At the PET-OMAD-S (machine-learned potential) level, monoclinic La6SbAs3Se2 (space group C2, monoclinic) shows a formation enthalpy of -1.55 eV/atom. According to DFT-PBEsol, cubic SrAg5 (space group F-43m, cubic) has a volume of 20.1 Å^3/atom. In the lab, SrAg5 (P6/mmm) shows a volume of 21.47 Å³/atom (diffraction). At the DFT (LDA) level, hexagonal TiNb5 (space group P-6m2, hexagonal) shows a density of states N(E) averaged over approximately EF ± 0.4 eV of 1.122 states/eV per atom. According to DFT-PBEsol, rhombohedral Ba4N2HI (space group R-3m, rhombohedral) has an electron effective mass of 0.71 m0. At the DFT-r2SCAN level, rhombohedral CaSb2SnO6 (space group R3, rhombohedral) shows a low-frequency dielectric constant of 7.8. At the HISS level, cubic perovskite SrFeO3 (space group Pm-3m, cubic) (uniaxial [001] strain of +3%) shows a lowest optical-branch frequency at the BZ center (negative for an imaginary mode) of 159.4 1/cm. According to DFT-HSE06, tetragonal WPt5 (space group P4/mmm, tetragonal) has a density of states N(E) averaged over approximately EF ± 0.4 eV of 0.851 states/eV per atom. According to DFT-r2SCAN, tetragonal NiAu2Zn3 (space group P4/mmm, tetragonal) has an a of 2.988 Å, a lattice parameter c of 9.594 Å, a mass per unit volume of 12.58 g cm⁻³ and an average nearest-neighbor distance of 2.612 Å. According to r2SCAN+D4, Bi2O2Se (space group Immm) has a formation enthalpy of -0.93 eV/atom. Experimentally, Bi2O2Se (I4/mmm) has a formation enthalpy of -437.7 kJ/mol (298 K, temperature dependence of measured decomposition pressure). At the MEAM (force field) level, Cu (space group Im-3m) shows a volume of 11.6 Å^3/atom. In experiments on Cu (Fm-3m), the volume is 11.81 Å³/atom (diffraction). At the SevenNet-l3i5 (machine-learned potential) level, Ta4CN (space group P-3m1) (remark: without LO-TO splitting) shows a highest phonon wavenumber at q = 0 (without LO–TO splitting) of 655 1/cm. At the r2SCAN+D3(BJ) level, TiPtS2Se2 (space group P-3m1) (at 6 GPa) shows a lowest optical-branch frequency at the BZ center (negative for an imaginary mode) of 54.75 1/cm.